DFT results

According to PBEsol, InGaAl2O6 in R3 (-2.4% biaxial strain in the (10-10) plane) has a computed band gap of 3.4 eV.

According to PBE, TaNbMo4P6 in Cm (-3% biaxial strain in the (100) plane) has a computed band gap of 0.0 eV.

According to LDA, WMoS2Te2 in No. 156 (ε_[1-100] = +0.8%, uniaxial) (remark: doubtful: the gap is so narrow that the bands may be crossed or inverted) has a computed band gap of 0.1 eV.

At the HSE06 level, In2SbI in No. 186 (+2% biaxial strain parallel to (0001)) shows a computed band gap of 1.0 eV.

According to r²SCAN, TaNbN2 in No. 44 has a computed band gap of 0.6 eV.

At the vdW-DF-C09 level, Sr2TiSnO6 in P4/mmm (on the lattice of Sr2ZrSnO6) shows a computed band gap of 1.5 eV.

At the LDA level, TaMo3Te8 in No. 187 shows a computed band gap of 0.0 eV.

At the GW (G0W0@PBE) level, Pb2AlNbO6 in No. 123 (+2% biaxial strain parallel to (001)) shows a computed band gap of 2.1 eV.

At the PBE level, Cd5Hg2SeTe6 in No. 44 (+2% biaxial strain parallel to (001)) (remark: doubtful: the gap is so narrow that the bands may be crossed or inverted) shows a computed band gap of 0.0 eV.

According to HSE03, PbGeO2 in P4/nmm has a computed band gap of 2.0 eV.

According to rev-vdW-DF2, WHfSTe3 in No. 156 has a computed band gap of 0.0 eV.

When BiI (C2/m) is measured, the band gap is 0.14 eV (ARPES on cleaved). According to HSE06, β-BiI in C2/m (+4.5% biaxial strain in the (001) plane) has a computed band gap of 0.7 eV.

According to PBE, ZnHfO3 in No. 161 has a computed band gap of 3.5 eV.

According to vdW-DF, Sn2Si3Ge5 in I-4m2 (+2.4% biaxial strain in the (001) plane) has a computed band gap of 0.0 eV.

Experiment gives unstrained BaSe (NaCl structure, Fm-3m) a band gap of 3.42 eV (2 K, indirect, X-Gamma). At the GW (G0W0@PBE) level, BaSe in No. 225 (constrained to the SrSe lattice) shows a computed band gap of 2.7 eV.

At the WC level, V2MoRu in Fm-3m (at 3 GPa) shows a computed band gap of 0.0 eV.